PBE run on ReSeTe (No. 187) (remark: doubtful: it includes the strain energy of another functional's geometry) finished: heat of formation = 0.13 eV per atom
PBE+D3(BJ) run on Ga4NPAs2 (No. 25) finished: heat of formation = 0.27 eV per atom
HSE06@PBE run on In2GaAlN4 (No. 8) finished: calculated minimum direct band gap = 1.771 eV
PET-MAD-S 1.6 (machine-learned potential) run on Al3Ga2P4As (No. 160) finished: isotropic shear modulus μ (Hill approximation) = 46.25 GPa, Young's modulus E in the Hill approximation = 115.5 GPa, elastic tensor component C11 = 146.6 GPa, elastic tensor component C12 = 45.95 GPa, elastic tensor component C13 = 36.56 GPa, elastic tensor component C33 = 158.5 GPa
LDA run on Ga2AlB3N6 (P3m1) finished: heat of formation = -0.54 eV per atom
PBEsol run on GeMoTe3, sheet finished: ionization energy = 4.63 eV
rSCAN run on PtSn4 (Ccce), +1.5% biaxial strain in the (001) plane finished: near-Fermi-level density of states (DOS, window half-width ≈ 0.2 eV) = 0.320 states/eV per atom, energy difference ΔE with respect to the unstrained lattice = 4.199 meV/atom, average in-plane normal stress (+ tensile, − compressive) = 1.797 GPa
MACE-MPA-0+D3(BJ) (machine-learned potential) run on WMoS2Se2 (P-6m2) finished: heat of formation = -0.81 eV per atom
PBE run on W2AlN (No. 194), -3% biaxial strain in the (11-20) plane finished: near-Fermi-level density of states (DOS, window half-width ≈ 0.2 eV) = 0.527 states/eV per atom, energy difference ΔE with respect to the unstrained lattice = 26.84 meV/atom, average in-plane normal stress (+ tensile, − compressive) = -11.11 GPa
PBE run on SrPdO2 (No. 123) (remark: doubtful) finished: near-Fermi-level density of states (DOS, window half-width ≈ 0.4 eV) = 0.472 states/eV per atom
PBE run on FeGa4 (No. 229) (remark: doubtful) finished: near-Fermi-level density of states (DOS, window half-width ≈ 0.4 eV) = 0.734 states/eV per atom
PBEsol run on Y3InGa2N6 (No. 156) finished: hole effective mass (harmonic mean over directions) = 0.655 m_e
r2SCAN run on MgMn3Zn4O8 (No. 8) finished: maximum site-projected spin moment = 4.440 μ_B
LDA run on WZrN2 (No. 194), on the lattice of WMoN2 finished: near-Fermi-level density of states (DOS, window half-width ≈ 0.2 eV) = 0.448 states/eV per atom
LDA run on RuFe3C4 (R3), -1.5% biaxial strain in the (11-20) plane finished: energy difference ΔE with respect to the unstrained lattice = 5.952 meV/atom, average in-plane normal stress (+ tensile, − compressive) = -7.618 GPa
rVV10 run on SnO (No. 31), at 2 GPa finished: calculated minimum direct band gap = 1.844 eV; vs observed: SnO (P4/nmm) at ambient pressure: smallest direct gap = 2.27 eV
PET-OMAD-S (machine-learned potential) run on RuCu (No. 166) finished: B_0 = 225 GPa
PET-MAD-S 1.6 (machine-learned potential) run on Sc3AlN4 (No. 139), -0.5% biaxial strain in the (001) plane finished: energy difference ΔE with respect to the unstrained lattice = 0.758 meV/atom, average in-plane normal stress (+ tensile, − compressive) = -2.294 GPa
MACE-MPA-0 (machine-learned potential) run on NbSi4C5 (No. 156) (remark: without LO-TO splitting) finished: highest-frequency Γ mode without LO–TO splitting = 823 cm^-1
PET-MAD-S 1.6+D3(BJ) (machine-learned potential) run on AgBiO2 (No. 166), +1.5% biaxial strain in the (0001) plane, other dimensions held finished: energy difference ΔE with respect to the unstrained lattice = 4.533 meV/atom, average in-plane normal stress (+ tensile, − compressive) = 2.583 GPa
PBE run on B1 PbS finished: V/N = 27.0 Å3/atom; vs observed: volume = 25.91 Å³/atom (150 K, diffraction)
PBE run on TiWRuAg (P4mm) finished: lowest zone-centre optic mode frequency (negative when imaginary) = 108.7 cm^-1
PET-OMat-S (machine-learned potential) run on Ti2PdNiSi4 (Pm), +2.4% uniaxial strain along [001] finished: energy difference ΔE with respect to the unstrained lattice = 1.986 meV/atom, uniaxial stress (tension positive) = 1.615 GPa
PBEsol run on MgZn3O4 (P3m1), +1% biaxial strain in the (0001) plane, other dimensions held finished: energy difference ΔE with respect to the unstrained lattice = 1.693 meV/atom, average in-plane normal stress (+ tensile, − compressive) = 3.105 GPa
SevenNet-0 (machine-learned potential) run on Na2TaNbO6 (No. 38) finished: B_0 = 56 GPa
PBE run on Cu3GeSe4, free-standing 2D crystal (remark: doubtful) finished: E_vac − E_F = 4.89 eV
CHGNet 0.3.0 (machine-learned potential) run on LiSr3IrO6 (No. 167), +0.5% biaxial strain in the (0001) plane finished: energy difference ΔE with respect to the unstrained lattice = 0.303 meV/atom, average in-plane normal stress (+ tensile, − compressive) = 0.731 GPa
PBE run on Mo2Co (No. 225), at 2.5 GPa (remark: not the ground state; doubtful) finished: maximum site-projected spin moment = 0.205 μ_B
PBEsol run on MgSn3 (No. 65) (remark: doubtful: the k-mesh, or the interpolation on it, may be too coarse) finished: near-Fermi-level density of states (DOS, window half-width ≈ 0.2 eV) = 0.504 states/eV per atom, average Fermi velocity = 9.009 10⁵ m/s
PBE0@PBE run on WMoS3Se (No. 156) finished: calculated minimum direct band gap = 2.704 eV
PBE run on MgPb4Se3Te2 (No. 8), +1.5% shear strain between [100] and [010] finished: hole effective mass (harmonic mean over directions) = 0.205 m_e, energy difference ΔE with respect to the unstrained lattice = 0.278 meV/atom, shear component of the stress tensor = 0.199 GPa
r2SCAN run on CuAl3 (No. 221) finished: V/N = 14.7 Å3/atom